Calculated properties

Al3GaP4 (P-43m), +0.8% biaxial strain in the (111) plane
functional: PET-OMat-S (machine-learned potential)
volume per atom: 21.1 Å3/atom

orthorhombic In2 S1 Te1 (Ama2, orthorhombic), under an applied pressure of 6 GPa
functional: DFT (LDA)
volume per atom: 23.2 Å3/atom

trigonal Pt1 Se2 Te2 Ti1 (P3m1, trigonal), (0001)-plane biaxial strain: -0.75%
functional: PBE+D3(BJ)
volume per atom: 22.7 Å3/atom

tetragonal lanthanum tantalate (LaTaO4) (P-4m2, tetragonal)
functional: PET-OMat-S (machine-learned potential)
volume per atom: 12.7 Å3/atom
experiment: LaTaO4 (Cmc21): volume 13.72 Å³/atom (diffraction)

MnPtNi2 (R-3m)
functional: vdW-DF
remark: not the ground state
volume per atom: 13.6 Å3/atom

rutile MgF2 (P42/mnm), started as rutile
functional: SevenNet-l3i5 (machine-learned potential)
volume per atom: 11.3 Å3/atom
experiment: volume 10.73 Å³/atom (diffraction)

orthorhombic Hf1 Si4 Ti1 (Amm2, orthorhombic)
functional: DFT-PBEsol
volume per atom: 14.9 Å3/atom

Li3V3NbO8 (C2/m), -1.5% biaxial strain in the (001) plane
functional: DFT-PBEsol
volume per atom: 9.3 Å3/atom

Laves phase RbBi2
functional: DFT (r2SCAN)
volume per atom: 37.4 Å3/atom

tetragonal Ir2 Pd1 (I4/mmm, tetragonal), (001)-plane biaxial strain: +1.6%
functional: PET-OMat-S (machine-learned potential)
volume per atom: 15.0 Å3/atom

cubic rubidium telluride (Rb2Te) (Fm-3m, cubic)
functional: DFT (LDA)
volume per atom: 47.3 Å3/atom

GaAlN2 (P4/mmm)
functional: PET-MAD-S 1.6 (machine-learned potential)
volume per atom: 8.8 Å3/atom

tetragonal K1 La1 O6 Ti1 Zr1 (I-4, tetragonal), (001)-plane biaxial strain: -1.5%
functional: PET-MAD-S 1.6 (machine-learned potential)
volume per atom: 12.6 Å3/atom

tetragonal Co3 Fe13 (P4/mmm, tetragonal), (001)-plane biaxial strain: +1.5%
functional: EAM (force field)
volume per atom: 11.7 Å3/atom

rhombohedral Ge3 Sn1 Te4 (R-3m, rhombohedral), (10-10)-plane biaxial strain: +2.4%
functional: DFT-PBE
volume per atom: 30.0 Å3/atom

monoclinic Al6 Ni2 Ti3 W1 (P2/m, monoclinic)
functional: PET-OMat-S (machine-learned potential)
volume per atom: 14.7 Å3/atom

orthorhombic Au1 Pd1 Sn8 (C222, orthorhombic), (001)-plane biaxial strain: -2.25%
functional: DFT-PBEsol
volume per atom: 23.4 Å3/atom

orthorhombic In3 Lu2 Zn3 (Pmm2, orthorhombic)
functional: PET-OMAD-S (machine-learned potential)
volume per atom: 20.2 Å3/atom

D022 niobium trialuminide, +2.4% uniaxial deformation along [001]
functional: DFT (r2SCAN)
volume per atom: 16.0 Å3/atom

orthorhombic Hf1 O5 W1 (Pmn21, orthorhombic), under an applied pressure of 8 GPa
functional: PET-MAD-S 1.6 (machine-learned potential)
volume per atom: 13.6 Å3/atom

rhombohedral Mo1 S1 Te1 (R3m, rhombohedral)
functional: r2SCAN+rVV10
volume per atom: 21.3 Å3/atom

orthorhombic Fe2 Mn1 (Cmmm, orthorhombic)
functional: MEAM (force field)
volume per atom: 11.9 Å3/atom

monoclinic Al2 In1 N5 Sc2 (C2/m, monoclinic), (010)-plane biaxial strain: +0.5%
functional: DFT-PBEsol
volume per atom: 10.5 Å3/atom

trigonal Ga1 In1 N2 (P3m1, trigonal), (11-20)-plane biaxial strain: +3%
functional: DFT (r2SCAN)
volume per atom: 14.0 Å3/atom